According to r²SCAN, monoclinic SiO₂ (space group Cc, no. 9) (-2.4% [010] uniaxial strain) has a cell length a of 5.091 Å, a cell parameter along the b axis of 8.402 Å, a unit-cell parameter c of 8.210 Å, a mass per unit volume of 2.276 g/cm³, a mean NN distance of 1.607 Å and a d_min(Si–first shell) of 1.602 Å. In the lab, SiO2 (Cc) shows a = 18.49, b = 4.991 Å (single crystal, single-crystal X-ray diffraction, on the paper's own axes). In the lab, unstrained SiO2 (low tridymite (monoclinic), Cc) shows a density of 2.26 g/cm³.
According to PET-OMat-S+D3(BJ) (machine-learned potential), Al3As2Sb (space group P3m1) (-4.5% biaxial strain in the (11-20) plane) has a V/N of 23 Å³/atom.
At the GGA-PBE level, trigonal Hg₃S₂Se (space group P3̄m1, no. 164) (constrained to the Pb₃S₂Se lattice) shows a mean NN distance of 3.020 Å and a Hg-site bond length averaged over the 6 nearest neighbours of 3.039 Å.
According to revTPSS, a 2D form of GaS (remark: doubtful) has a hole effective mass (harmonic mean over directions) of 3.175 mₑ.
At the GGA-PBEsol level, tetragonal HfAl (space group P4/mmm, no. 123) (constrained to the TiAl lattice) shows a c13 of 158.8 GPa, a c33 of 253.7 GPa, a c44 of 158.7 GPa, a Poisson's ratio νH in the Hill approximation of 0.308, a vL (polycrystal) of 5.394 km/s and a polycrystalline transverse sound velocity of 2.843 km/s.
According to bond-order (force field), CdTe ((111) biaxial strain, ε = +2%) (remark: without LO-TO splitting) has a highest phonon wavenumber at q = 0 (without LO–TO splitting) of 180 1/cm. In experiments on unstrained CdTe (F-43m), the highest zone-centre phonon is 141 cm⁻¹ (Raman scattering).
According to r²SCAN, vacancy-ordered double perovskite Rb2SnCl6 (space group Fm-3m) (-3% uniaxial strain along [110]) has an average electron effective mass of 0.51 mₑ.
At the GGA-PBE level, orthorhombic Tm₃FeCo₂Si₆ (space group Immm, no. 71) shows a V/N of 15 Å³/atom.